Calculated properties

Task: estimate the r2SCAN+U result for Cr4B6O15 in R3.
Answer: volume per atom 10.5 Å3/atom

Task: estimate the DFT (r2SCAN) result for Sc$_{2}$Pd$_{2}$In in Cmmm.
Answer: volume per atom 19.6 Å3/atom

Task: estimate the DFT (r2SCAN) result for Hg$_{3}$Te$_{2}$I$_{2}$ in I2$_{1}$3.
Answer: volume per atom 37.2 Å3/atom
Experimentally, Hg3Te2I2 (C2/c) has a volume of 34.77 Å³/atom (diffraction).

Q: What does r2SCAN+U give for Co$_{3}$Fe$_{2}$F$_{15}$ in C2/c?
A: The volume per atom is 12.3 Å3/atom.